Q: What does PET-MAD-S 1.6 (machine-learned potential) give for KBe2BO3F2 in R32 (-1.5% biaxial strain in the (10-10) plane)?
A: The V/N is 11.4 Å3/atom.
Experiment gives unstrained KBe2BO3F2 (R32) a volume of 11.78 Å³/atom (diffraction).

Q: What does PBEsol give for HfCaSb<sub>2</sub> in R3m, #160?
A: The ΔH<sub>f</sub> is -0.71 eV/atom.

Q: What does PBEsol give for CoIrRuNb in Pmmm, #47?
A: The ΔH<sub>f</sub> is -0.33 eV/atom.

Task: estimate the LDA result for Sn<sub>6</sub>STe<sub>5</sub> in P-3m1, #164.
Answer: VRH shear modulus G 33.68 GPa, E<sub>Hill</sub> 82.87 GPa, c<sub>11</sub> 94.42 GPa, c<sub>12</sub> 23.63 GPa, c<sub>13</sub> 37.40 GPa and c<sub>33</sub> 75.52 GPa

Q: What does rVV10 give for PbCl4 in C2/c (remark: without LO-TO splitting)?
A: The highest optical phonon frequency at Γ is 307 cm⁻¹.

Task: estimate the GFN1-xTB (tight binding) result for Ga2Al2P3Sb in P3m1.
Answer: V/N 23.0 Å3/atom

Q: What does PBEsol+D3(BJ) give for argutite (GeO<sub>2</sub>) (ε = +1.6% along [001], all other strain components zero)?
A: The calculated smallest valence-to-conduction band gap at the same k-point is 1.286 eV.
As measured, unstrained GeO2 (rutile, P42/mnm) has a band gap of 4.68 eV (10 K, optical absorption).

Q: What does WC give for WPd3 in Fmmm?
A: The density of states within about 0.4 eV of the Fermi energy is 0.656 states/eV per atom.

Task: estimate the mBEEF result for CGeSi<sub>3</sub> in R3m, #160 (remark: doubtful: it includes the strain energy of another functional's geometry).
Answer: ΔH<sub>f</sub> 0.36 eV/atom

Task: estimate the r2SCAN result for RuScGe in P-62m, #189.
Answer: ΔH<sub>f</sub> -0.86 eV/atom

Task: estimate the r2SCAN result for GeSi<sub>5</sub>C<sub>6</sub> in P-4m2, #115.
Answer: ΔH<sub>f</sub> -0.24 eV/atom

Q: What does PET-OMAD-S (machine-learned potential) give for Al<sub>2</sub>CO in P-4m2, #115 (biaxial ε<sub>∥</sub> = +1%, (001) plane)?
A: The strain energy per atom is 0.770 meV atom⁻¹ and the average in-plane stress (σ<sub>xx</sub> + σ<sub>yy</sub>)/2 (tensile > 0) is 1.295 GPa.

Q: What does PBEsol give for Sn<sub>2</sub>Rh in Fm-3m, #225 ((001)-plane biaxial strain: +2%, cell clamped out of plane)?
A: The lowest optical phonon frequency at Γ (imaginary shown as negative) is 127.8 cm⁻¹.

Q: What does HSE06 give for WMoY<sub>2</sub>O<sub>8</sub> in C2, #5?
A: The V/N is 12.1 Å3/atom.

Q: What does PET-OMat-S (machine-learned potential) give for MgZnSSe in P63mc (at 1 GPa)?
A: The lattice thermal conductivity (κ<sub>xx</sub> + κ<sub>yy</sub> + κ<sub>zz</sub>)/3 at 300 K is 11.79 W/(m·K), the phonon thermal conductivity perpendicular to the c-axis at 300 K is 13.60 W/(m·K), the c-axis phonon thermal conductivity κ<sub>ph</sub> at T = 300 K is 8.175 W/(m·K) and the Tr(κ<sub>L</sub>)/3 at 300 K with zero isotopic mass variance is 12.31 W/(m·K).

Task: estimate the evGW@r2SCAN result for PbZrO3 in R-3c.
Answer: calculated band-gap energy 3.61 eV

Task: estimate the PBEsol result for Al4AsP3 in Amm2.
Answer: K<sub>0</sub> 83 GPa

Q: What does SOGGA give for Sr2Zn3CdGe2Si2 in C2?
A: The ΔH<sub>f</sub> is -0.34 eV/atom.

Task: estimate the DSH result for CaSrPBr in R3m, #160 (at the lattice parameters of SrCaAsBr).
Answer: calculated band-gap energy 2.91 eV

Task: estimate the PBEsol result for ordered Ga<sub>0.75</sub>Al<sub>0.25</sub>As in Cm, #8 (at the lattice parameters of Ga<sub>3</sub>AlP<sub>4</sub>) (remark: doubtful: the gap is so narrow that the bands may be crossed or inverted).
Answer: calculated smallest valence-to-conduction band gap at the same k-point 0.394 eV
When Ga0.75Al0.25As (alloy, F-43m) is measured, the band gap is 1.81 eV (film, 300 K, direct, reflectivity).

Task: estimate the r2SCAN result for Ga<sub>2</sub>In<sub>2</sub>P<sub>3</sub>As in R3m, #160.
Answer: ΔH<sub>f</sub> -0.41 eV/atom

Q: What does PET-OMAD-S (machine-learned potential) give for LiMgP in R-3m?
A: The lowest optical phonon frequency at Γ (imaginary shown as negative) is 140.3 cm⁻¹.

Task: estimate the PBEsol result for SnHfCa<sub>2</sub>O<sub>6</sub> in C2/m, #12.
Answer: ΔH<sub>f</sub> -2.87 eV/atom

Q: What does MACE-MPA-0 (machine-learned potential) give for Ti3AgN2 in P63/mmc?
A: The lowest optical phonon frequency at Γ (imaginary shown as negative) is 40.55 cm⁻¹.

Task: estimate the HSE06 result for Lu2BiAsO8 in C2 (+2.4% biaxial strain in the (001) plane) (remark: doubtful: the cells may differ in a second way, such as a distortion that only some of them made, so their differences needn't come from the stated change).
Answer: calculated smallest valence-to-conduction band gap at the same k-point 3.009 eV

Task: estimate the HSE06+D3 result for TeS2 in R-3m (-2% biaxial strain in the (0001) plane).
Answer: perpendicular strain ε<sub>⊥</sub> along the (0001) normal 1.151 %

Q: What does rVV10 give for AsP3 in P-3m1?
A: The V/N is 22.3 Å3/atom.

Q: What does PBEsol give for Fe7Co in R-3m?
A: The ΔH<sub>f</sub> is 0.00 eV/atom.

Q: What does SG4 give for Na<sub>2</sub>RbCs<sub>3</sub>Sb<sub>2</sub> in P3m1, #156?
A: The ΔH<sub>f</sub> is -0.36 eV/atom.

Task: estimate the PBEsol+DMFT result for InNi<sub>2</sub>Fe<sub>2</sub> in R-3m, #166.
Answer: maximum dynamically screened moment of a d shell in the paramagnetic state 2.423 μB and max. d-shell μ<sub>inst</sub> 2.671 μB

Task: estimate the TM result for Al<sub>2</sub>GaScN<sub>4</sub> in Cmmm, #65.
Answer: V/N 9.4 Å3/atom

Q: What does SCAN+rVV10 give for Bi2Te2S in C2/m?
A: The V/N is 31.6 Å3/atom.
As measured, Bi2Te2S (R-3m) has a volume of 32.48 Å³/atom (diffraction).